Calculated properties

DFT-r2SCAN predicts that Rb2Rh(CO3)2 (C2/m) has a volume of 16 Å³ per atom.
r2SCAN+rVV10 gives PaK₃S₈ (I4̄2m, No. 121) a volume of 27 Å³ per atom.
DFT-r2SCAN gives Fr₃IO₅ (Cmcm, No. 63) a volume of 23 Å³ per atom.
DFT-r2SCAN gives Ag₂O₂F₃ (P1̄, No. 2) a volume of 14 Å³ per atom.
r2SCAN+rVV10 predicts that BaAgCsBr₄ (P2₁/m, No. 11) has a volume of 36 Å³ per atom.
DFT-r2SCAN gives Zn₉Cu₂Sc₃ (Immm, No. 71) a volume of 16 Å³ per atom.
r2SCAN+U+rVV10 gives Co₂MgCsBr₈ (P1̄, No. 2) a volume of 30 Å³ per atom.
r2SCAN+rVV10 predicts that Cs2Li2CeSe4 (C2/m) has a volume of 29 Å³ per atom.
r2SCAN+U gives Ni2HfSnO6 (R3) a volume of 11 Å³ per atom.
DFT-r2SCAN gives Ti₄InS₈ (R3̄m, No. 166) a volume of 21 Å³ per atom.
r2SCAN+rVV10 predicts that Sn₆TeSe₃S₂ (C2/m, No. 12) has a volume of 27 Å³ per atom.
r2SCAN+rVV10 gives CrSnSe3 (P21/m) a volume of 23 Å³ per atom.
r2SCAN+rVV10 gives PaMn₂Na₂Te₆ (C2/m, No. 12) a volume of 30 Å³ per atom.
r2SCAN+rVV10 gives Pd₂CoTe₆ (P3̄1m, No. 162) a volume of 24 Å³ per atom.
DFT-r2SCAN predicts that AgPt₂Ba₅ (I4/mcm, No. 140) has a volume of 37 Å³ per atom.
As measured, Ga2Ni3Y (P6/mmm) has a volume of 14.99 Å³/atom (diffraction). DFT-r2SCAN gives Ga₂Ni₃Y (Cmmm, No. 65) a volume of 15 Å³ per atom.